DFT results

According to HSE06@PBE, GaAlN2 in P4/mmm has a computed band gap of 2.35 eV.

According to HSE06, Be2C in Fm-3m (at 20 GPa) has a computed band gap of 2.00 eV.

According to LDA, ordered In0.25Ga0.25Al0.5P in No. 121 has a computed band gap of 1.51 eV.

According to PBEsol, Au5Sn in No. 155 (ε_[0001] = +0.8%, uniaxial) has a computed band gap of 0.00 eV. Experimentally, unstrained Au5Sn (R32) has a band gap of 0 eV (a metal, no gap).

According to PBE+D3(BJ), zinc-blende GaSb in F-43m (at 2 GPa) has a computed band gap of 0.26 eV. As measured, GaSb (zincblende, F-43m) at ambient pressure has a band gap of 0.75 eV (300 K).

According to LDA, ε-Ti2N in No. 136 (ε_[110] = +1.6%, uniaxial) has a computed band gap of 0.00 eV.

According to HSE06@PBE, cubic BaSnO3 (at p = 20 GPa) has a computed band gap of 4.06 eV. Measurements on BaSnO3 (cubic perovskite, Pm-3m) at ambient pressure find a band gap of 3.17 eV (single crystal, 5 K, optical absorption).

At the HSE06@PBE level, KLaTe2 in No. 166 shows a computed band gap of 2.17 eV.

According to HSE06@PBE, matlockite-type BaFI has a computed band gap of 4.81 eV.

According to PBE+D3, AlSb in F-43m (+1.5% uniaxial strain along [110]) has a computed band gap of 1.09 eV. As measured, unstrained AlSb (F-43m) has a band gap of 1.6 eV.

According to HSE06+D3(BJ), ordered Ga0.25Al0.75As in No. 160 (same cell size and shape as InAl3As4) has a computed band gap of 1.75 eV. As measured, unstrained Ga0.25Al0.75As (alloy, F-43m) has a band gap of 2.0 eV (300 K, indirect, Schottky barrier photoresponse).

At the PBE level, ordered Cd0.75Hg0.25Se in No. 215 (remark: doubtful: the gap is so narrow that the bands may be crossed or inverted) shows a computed band gap of 0.07 eV.